compound  space group  case  measured  theory  volume [Å³/atom]
LiOsO₃ (lithium osmate)  R-3c, rhombohedral  -  -  PBE  10
GeSi₇  Pmm2, orthorhombic  -  -  PBE  21
C15 Al₂Lu  -  -  -  PBE  19
layered perovskite MoSr₂O₄  I4/mmm, tetragonal  -0.8% (100) biaxial strain  -  PBEsol  14
MgNiFe4O8  R3m  -  -  r²SCAN  11
LuTaO₄ (lutetium orthotantalate)  P-4m2, tetragonal  external pressure of 5 GPa  LuTaO4 (P2/c) at ambient pressure: volume 11.92 Å³/atom (diffraction)  PBE  11
Al8AsP3Sb4  R3m  +2% uniaxial strain along [11-20]  -  PBEsol  25
NaRbHI  P4mm, tetragonal  uniaxial strain ε = -1% along [001]  -  PBE+D3  34
PdPtSe₄  P2₁/c, monoclinic  -  -  rev-vdW-DF2  22
α-elemental thallium  -  -  volume 28.04 Å³/atom (5 K, diffraction)  PBEsol  29
MnSe (manganese monoselenide)  F-43m, cubic  spin-restricted  MnSe (F-43m): volume 24.64 Å³/atom (diffraction)  r²SCAN  18
PbMgS2  P3m1  -  -  LDA  27
TiSnBa₂O₆  Fm-3m, cubic  uniaxial strain ε = -1% along [110]  -  PET-MAD-S 1.6 (machine-learned potential)  13
Al₃Ga₂InN₆  Cm, monoclinic  external pressure of 16 GPa  -  LDA  11
Ta2NbWO8  Imm2  -0.8% biaxial strain in the (001) plane  -  PBEsol  11
Sr₂OI₂  Cmmm, orthorhombic  -  Sr2OI2 (Ibam): volume 31.09 Å³/atom (173 K, diffraction)  PBE  32